* lanthanum polonide (LaPo) (space group Fm3̄m): DFT-r2SCAN volume 36.7 Å³/atom
* Ti₃Rh₆Sn₂Ge (space group Immm): DFT-r2SCAN volume 15.0 Å³/atom
* MoFe₄ (space group I4/m): DFT-r2SCAN (remark: doubtful) volume 12.4 Å³/atom
* HfTaGa (space group Ima2): PET-OMat-S (machine-learned potential) volume 18.3 Å³/atom
* rhombohedral Sb (space group R-3m): DFT-PBEsol volume 30.0 Å³/atom [measured: volume 30.20 Å³/atom (diffraction)]
* scandium(III) telluride (Sc₂Te₃) (space group Fddd): PET-OMAD-S (machine-learned potential) volume 28.5 Å³/atom [measured: volume 29.41 Å³/atom (298 K, diffraction)]
* Ti₂CoIr₃ (space group R3̄m): MACE-MPA-0 (machine-learned potential) volume 14.9 Å³/atom
* CuAuO₂ (space group P6₃/mmc): MACE-MPA-0 (machine-learned potential) volume 12.2 Å³/atom
* V₂Mo₃ (space group R3̄m): DFT-PBEsol volume 14.4 Å³/atom
* Pd₆In₂SnSb (space group Pmm2): DFT-PBEsol volume 18.4 Å³/atom
* D022 vanadium trialuminide: DFT-PBEsol volume 14.4 Å³/atom
* FeCo₂Pd₂Pt (space group Cm): SevenNet-l3i5 (machine-learned potential) volume 13.6 Å³/atom
* face-centered cubic ruthenium: EAM (force field) volume 14.3 Å³/atom [measured: Ru (P63/mmc): volume 13.55 Å³/atom (diffraction)]
* Ti₂RuNi₂Al₅ (space group P4/mmm): DFT-r2SCAN volume 13.9 Å³/atom
* NbW2 (space group P21/m): r2SCAN+rVV10 volume 16.4 Å³/atom
* Cd₂OSe (space group I4̄2d): MACE-MPA-0 (machine-learned potential) volume 22.3 Å³/atom